First-principles data

ordered Ba$_{0.5}$Ca$_{0.5}$Te$_2$ (space group P4/nbm, tetragonal) | DFT (PBEsol) | atomic volume: 33.4 Å^3/atom
BaRuPF (space group P4/nmm, tetragonal) | DFT (r2SCAN) | atomic volume: 19.5 Å^3/atom
CdZn$_2$S$_2$Se (space group P6$_3$mc, hexagonal) | SevenNet-l3i5 (machine-learned potential) | atomic volume: 23.3 Å^3/atom
Au$_2$In$_2$Bi (space group Cmc2$_1$, orthorhombic) | DFT (r2SCAN) | atomic volume: 23.9 Å^3/atom
Ce$_2$Cu$_2$In (space group P4/mbm, tetragonal) | DFT (PBEsol) | atomic volume: 21.2 Å^3/atom
Hf5Fe4Ga (space group P4/mmm) | PET-OMat-S (machine-learned potential) | atomic volume: 16.1 Å^3/atom
Li$_{12}$Ta$_3$BiO$_{16}$ (space group R3m, rhombohedral) | MACE-MPA-0 (machine-learned potential) | atomic volume: 10.0 Å^3/atom
Fe$_3$CoNi$_{12}$ (space group Amm2, orthorhombic) | SevenNet-0 (machine-learned potential) | atomic volume: 11.0 Å^3/atom
Al$_2$In$_2$NPAs$_2$ (space group Pmm2, orthorhombic) | GAM | atomic volume: 22.1 Å^3/atom
LaOH (space group R-3m) | MACE-MPA-0 (machine-learned potential) | atomic volume: 15.7 Å^3/atom
AgCl (space group R3m, rhombohedral) | DFT (PBEsol) | atomic volume: 25.5 Å^3/atom; vs measured: AgCl (Fm-3m): volume = 21.33 Å³/atom (diffraction)
ordered Mg$_{0.125}$Hg$_{0.875}$S$_{0.25}$Te$_{0.75}$ (space group Pm, monoclinic) | DFT (r2SCAN) | atomic volume: 33.2 Å^3/atom
ordered Mg$_{1.5}$Cd$_{0.5}$IrSi (space group Cm, monoclinic) | DFT (r2SCAN) | atomic volume: 16.8 Å^3/atom
ordered MgS$_{0.6}$Se$_{0.4}$ (space group Immm, orthorhombic) | DFT (r2SCAN) | atomic volume: 18.7 Å^3/atom
ordered Mo$_2$As$_{2.5}$P$_{0.5}$ (space group Cm, monoclinic) | DFT (r2SCAN) | atomic volume: 17.4 Å^3/atom
Zr$_3$MoRu$_2$Si$_3$ (space group Amm2, orthorhombic) | PET-OMat-S (machine-learned potential) | atomic volume: 16.3 Å^3/atom
Ag5Cu2 (space group I4/mmm) | PET-MAD-S 1.6 (machine-learned potential) | atomic volume: 15.7 Å^3/atom
Ca3PClIBr (space group Pmmm) | PBEsol+D3(BJ) | atomic volume: 27.8 Å^3/atom
Sc$_4$Co$_5$RhSn$_4$ (space group Pm, monoclinic) | hybrid DFT (HSE06) | atomic volume: 16.4 Å^3/atom
CaSnS$_2$ (space group P4/mmm, tetragonal) | B3PW91 | atomic volume: 24.1 Å^3/atom
ScZr$_5$N$_6$ (space group C2/m, monoclinic) | r2SCAN+D3(BJ) | atomic volume: 11.8 Å^3/atom
MgLuNO (space group P4/mmm) | SevenNet-l3i5 (machine-learned potential) | atomic volume: 12.0 Å^3/atom
Ti$_4$CN$_2$ (space group P1, triclinic) | DFT (PBEsol) | atomic volume: 10.8 Å^3/atom
Eu$_2$BiSb$_2$ (space group Immm, orthorhombic) | DFT (PBEsol) | atomic volume: 29.7 Å^3/atom
Hg$_3$SeTe$_2$ (space group Imm2, orthorhombic) | DFT (r2SCAN) | atomic volume: 33.4 Å^3/atom
InGa2P2Sb (space group Imm2) | SevenNet-0 (machine-learned potential) | atomic volume: 25.2 Å^3/atom
hexagonal LaBr3 (space group P63/m) | hybrid DFT (HSE06) | atomic volume: 31.8 Å^3/atom; vs measured: volume = 30.98 Å³/atom (diffraction)
Ba4Zn3Al (space group Pmm2) | PET-OMat-S (machine-learned potential) | atomic volume: 36.1 Å^3/atom
Y7Co2Te2 (space group Imm2) | DFT (r2SCAN) | atomic volume: 26.3 Å^3/atom
AuAg$_2$Sn$_2$ (space group I4mm, tetragonal) | PET-OMat-S (machine-learned potential) | atomic volume: 21.7 Å^3/atom
Ca2ZrSnP4 (space group P2/m) | DFT (PBEsol) | atomic volume: 21.4 Å^3/atom
FeMn2Pd2Ni3 (space group P2/m) | DFT (r2SCAN) (remark: not the ground state) | atomic volume: 13.0 Å^3/atom